{"formula": "VBiSb14Te24", "sg": "Cm, monoclinic", "xc": "r2SCAN+rVV10", "formation energy from the elements [eV per atom]": -0.16}
{"formula": "Au3RbSe2", "sg": "P-3m1, trigonal", "xc": "r2SCANh", "formation energy from the elements [eV per atom]": -0.53}
{"formula": "Pd8Si", "sg": "I4/mmm", "xc": "r2SCAN+rVV10", "formation energy from the elements [eV per atom]": -0.20}
{"formula": "TlScS2", "sg": "R-3m", "xc": "r2SCAN meta-GGA", "formation energy from the elements [eV per atom]": -1.59}
{"formula": "Ca4Te3S", "sg": "P-43m", "xc": "r2SCAN+rVV10", "formation energy from the elements [eV per atom]": -1.72}
{"formula": "Pt3TiSc2", "sg": "P4/mmm, tetragonal", "xc": "DFT (PBEsol)", "formation energy from the elements [eV per atom]": -1.06}
{"formula": "CCl2F2", "sg": "Fdd2", "xc": "r2SCAN+rVV10", "formation energy from the elements [eV per atom]": -1.15}
{"formula": "In3AsP2", "sg": "Cc", "xc": "HSE06 hybrid DFT", "formation energy from the elements [eV per atom]": -0.34}
{"formula": "perovskite AlTi3N", "xc": "r2SCAN meta-GGA", "formation energy from the elements [eV per atom]": -1.03}
{"formula": "CdPt5", "sg": "P4/mmm, tetragonal", "xc": "r2SCAN meta-GGA", "formation energy from the elements [eV per atom]": -0.12}
{"formula": "GaInTe", "sg": "P3m1, trigonal", "xc": "rev-vdW-DF2", "formation energy from the elements [eV per atom]": -0.18}
{"formula": "Bi2GeTe4", "sg": "R-3m, rhombohedral", "xc": "r2SCAN+D4", "formation energy from the elements [eV per atom]": -0.19, "lab value": "formation enthalpy = -114 kJ/mol"}
{"formula": "TbOBr", "sg": "P4/nmm, tetragonal", "xc": "r2SCAN meta-GGA", "formation energy from the elements [eV per atom]": -3.27}
{"formula": "Cr2Ti2C3", "sg": "R-3m, rhombohedral", "xc": "r2SCAN meta-GGA", "formation energy from the elements [eV per atom]": -0.55}
{"formula": "Ag4HgGe2S7", "sg": "Cc", "xc": "HSE06 hybrid DFT", "formation energy from the elements [eV per atom]": -0.32}
{"formula": "antifluorite magnesium silicide", "xc": "r2SCAN meta-GGA", "formation energy from the elements [eV per atom]": -0.20, "lab value": "formation enthalpy = -67 kJ/mol"}
{"formula": "WIn7Mg8F40", "sg": "C2, monoclinic", "xc": "r2SCAN meta-GGA", "formation energy from the elements [eV per atom]": -3.17}
{"formula": "monoclinic zinc diphosphide", "xc": "r2SCAN meta-GGA", "formation energy from the elements [eV per atom]": -0.33, "lab value": "ZnP2 (tetragonal, P41212): formation enthalpy = -101.7 kJ/mol (298 K)"}
{"formula": "Sn7Cu4S16", "sg": "R3m, rhombohedral", "xc": "HSE06 hybrid DFT", "formation energy from the elements [eV per atom]": -0.42}
{"formula": "Al3Ir4Si", "sg": "I4/mmm, tetragonal", "xc": "r2SCAN meta-GGA", "formation energy from the elements [eV per atom]": -0.87}
{"formula": "In3S4", "sg": "R-3m, rhombohedral", "xc": "r2SCAN+rVV10", "formation energy from the elements [eV per atom]": -0.71}
{"formula": "Sc7Ge2Te2", "sg": "Imm2, orthorhombic", "xc": "r2SCAN+rVV10", "formation energy from the elements [eV per atom]": -0.93}
{"formula": "TiBi8Y7Sr16O48", "sg": "P1, triclinic", "xc": "r2SCANh", "formation energy from the elements [eV per atom]": -2.65}
{"formula": "Hf3Sr2O8", "sg": "C2/m, monoclinic", "xc": "r2SCAN meta-GGA", "formation energy from the elements [eV per atom]": -3.62}
{"formula": "α-MnTe2O5", "xc": "r2SCAN+U", "formation energy from the elements [eV per atom]": -1.44}
{"formula": "Pd8Ta", "sg": "I4/mmm, tetragonal", "xc": "OFR2", "formation energy from the elements [eV per atom]": -0.34}
{"formula": "Ti15RuS32", "sg": "R-3m", "xc": "r2SCANh", "formation energy from the elements [eV per atom]": -1.44}
{"formula": "InPd2Gd", "sg": "Fm-3m, cubic", "xc": "r2SCAN meta-GGA", "formation energy from the elements [eV per atom]": -0.81}
{"formula": "CaMgO2", "sg": "R-3m", "xc": "r2SCAN meta-GGA", "formation energy from the elements [eV per atom]": -3.00}
{"formula": "CrB-type scandium monosilicide", "xc": "r2SCAN+rVV10", "formation energy from the elements [eV per atom]": -0.89}
{"formula": "GaZnLuO4", "sg": "C2/m, monoclinic", "xc": "r2SCAN meta-GGA", "formation energy from the elements [eV per atom]": -2.59}
{"formula": "Al3ErBaSiO3N4", "sg": "P63mc, hexagonal", "xc": "r2SCAN+rVV10", "formation energy from the elements [eV per atom]": -2.41}